Simulation summary

We ran DFT (PBEsol) on a Hf substitutional on Ti (next to 3 C and 3 N) in trigonal Ti₃CN₂ [P3̄m1, No. 164] (1/12 substitution) and found that its lattice constant a is 3.017 Å, its c-axis length is 7.389 Å, its average distance from the impurity site to the 6 nearest atoms is 2.186 Å and its relative change in volume per atom is 2.142 %. We ran DFT-LDA on spinel MgGa₂O₄ and found that its lattice constant a is 8.260 Å. Experimentally, it has a = 8.28 Å (partly inverse spinel, inversion parameter 0.33). We ran PBE+D3(BJ) on a Ga substitutional on Cu (8-fold site) in orthorhombic ordered CuSe₀.₅Te₀.₅ [Pmm2, No. 25] (1/16 substitution) and found that its lattice constant a is 3.153 Å, its lattice parameter b is 3.968 Å, its c-axis length is 6.354 Å, its average distance from the impurity site to the 8 nearest atoms is 2.651 Å and its relative change in volume per atom is 2.731 %. We ran PBE+D3(BJ) on monoclinic NbCl₄ [C2/m, No. 12] and found that its lattice constant a is 11.81 Å, its lattice parameter b is 6.808 Å, its c-axis length is 8.236 Å, its mass per unit volume is 3.155 g/cc, its mean nearest-neighbour distance is 2.379 Å and its conventional unit cell angle β is 131.7 °. In the lab, NbCl4 (C2/m) shows b = 6.823 Å (X-ray diffraction, on the paper's own axes) and a density of 3.2 g/cm³ (monoclinic, 298 K). We ran rev-vdW-DF2 on As substituting for Te (site 2 of 3) in WMoSeTe3 [P3m1] (1 in 12) and found that its lattice constant a is 3.473 Å, its c-axis length is 13.51 Å, its average distance from the impurity site to the 3 nearest atoms is 2.580 Å and its relative change in volume per atom is -2.343 %. When tetragonal CuAlTe₂ [I4̄2d, No. 122] is calculated with DFT (PBEsol), the lattice constant a is 6.001 Å, the c-axis length is 11.95 Å, the mass per unit volume is 5.334 g/cc, the mean nearest-neighbour distance is 2.574 Å and the shortest interatomic distance is 2.553 Å. As measured, it has a = 5.96, c = 11.77 Å (chalcopyrite, 298 K) and a density of 5.5 g/cm³ (chalcopyrite). When monoclinic PbGe₃Te₄ [Cm, No. 8] is calculated with DFT (r2SCAN), the lattice constant a is 7.884 Å, the lattice parameter b is 4.278 Å, the c-axis length is 14.53 Å, the mass per unit volume is 6.500 g/cc, the mean nearest-neighbour distance is 2.846 Å and the mean separation ⟨d⟩ between lead and its 6 closest neighbors is 3.260 Å. We ran DFT (PBE) on cubic Ga₃BAs₄ [P4̄3m, No. 215] and found that its lattice constant a is 5.531 Å. We ran DFT (PBE) on Zr2SiGe [P21/m] and found that its lattice constant a is 5.364 Å, its lattice parameter b is 3.858 Å, its c-axis length is 7.079 Å, its mass per unit volume is 6.418 g/cc, its mean nearest-neighbour distance is 2.656 Å and its conventional unit cell angle β is 90.24 °. When tetragonal YPtGa₃ [I4̄m2, No. 119] is calculated with DFT (r2SCAN), the lattice constant a is 4.092 Å and the c-axis length is 10.81 Å. We ran DFT (PBE) on trigonal Y₂H₆P₃F₃ [P321, No. 150] and found that its lattice constant a is 6.725 Å and its c-axis length is 5.977 Å. We ran DFT (r2SCAN) on N substituting for O in stishovite (SiO2) [P42/mnm] (1 in 16) and found that its lattice constant a is 4.194 Å, its c-axis length is 2.683 Å, its average distance from the impurity site to the 3 nearest atoms is 1.808 Å and its relative change in volume per atom is 0.907 %. We ran DFT (PBEsol) on a N substitutional on O (site 1 of 6) in orthorhombic Ti₅VO₁₀ [Amm2, No. 38] (5% N doping) and found that its lattice constant a is 9.816 Å, its lattice parameter b is 3.836 Å, its c-axis length is 9.506 Å, its average distance from the impurity site to the 4 nearest atoms is 1.970 Å and its relative change in volume per atom is -0.867 %. We ran DFT (r2SCAN) on ZnScAlO4 [Imma] and found that its lattice constant a is 5.839 Å, its lattice parameter b is 6.059 Å, its c-axis length is 8.416 Å, its mass per unit volume is 4.491 g/cc, its mean nearest-neighbour distance is 1.956 Å and its mean separation ⟨d⟩ between scandium and its 6 closest neighbors is 2.077 Å. When a Si substitutional on Al (next to 6 Al and 6 Cu) in eta2-AlCu [C2/m, No. 12] (1/15 substitution) is calculated with DFT (PBEsol), the lattice constant a is 11.86 Å, the lattice parameter b is 4.042 Å, the c-axis length is 6.859 Å, the average distance from the impurity site to the 12 nearest atoms is 2.656 Å and the relative change in volume per atom is -0.523 %. We ran DFT (PBE) on Sc substituting for Zr in ZrTi3Si4 [Pm] (under -2.4% of biaxial strain in the (100) plane (on the ordered crystal's own axes), 1 in 4) and found that its lattice constant a is 5.166 Å, its lattice parameter b is 3.599 Å, its c-axis length is 6.514 Å, its average distance from the impurity site to the 7 nearest atoms is 2.683 Å and its relative change in volume per atom is -0.034 %.